First-principles data

formula; symmetry; observed; theory; B0 [GPa]
RbAlAs2S5; P1; -; DFT-r2SCAN; 17
scheelite-type barium tungsten oxide; I4_1/a; bulk modulus 57 GPa; r2SCAN+rVV10; 68
Ca6CoVN6; R3; -; DFT-r2SCAN; 89
vanadium(IV) oxide; P6_3/mmc; VO2 (monoclinic M1, P21/c): bulk modulus 194 GPa (single crystal, 300 K, single-crystal XRD equation of state); r2SCAN+rVV10; 99
Sc2NbAlC2; P6_3/mmc; -; DFT-r2SCAN; 135
LiMg2Al9Sb8Te4; I222; -; r2SCAN+rVV10; 48
LaHf2N3; P6_3/mmc; -; DFT-r2SCAN; 199
LaYTiO5; P2_1/m; -; DFT-r2SCAN; 123
Cs2Sr2Ta3O10; I4/mmm; -; r2SCAN+rVV10; 99
ScGa5(BO3)6; P-3; -; DFT-r2SCAN; 208
Hf2Te; C2/m; -; r2SCAN+rVV10; 87
LiAl7As6S2; Pbam; -; r2SCAN+rVV10; 66
Ca3Co2Ge3O12; Ia-3d; -; r2SCAN+U; 140
Zr6RuSb2; P-62m; -; DFT-r2SCAN; 122
rutile ruthenia; -; bulk modulus 270 GPa (single crystal, high-pressure single-crystal X-ray diffraction); DFT-r2SCAN; 264
Sr2FeMoO6; Fm-3m; -; DFT-r2SCAN; 171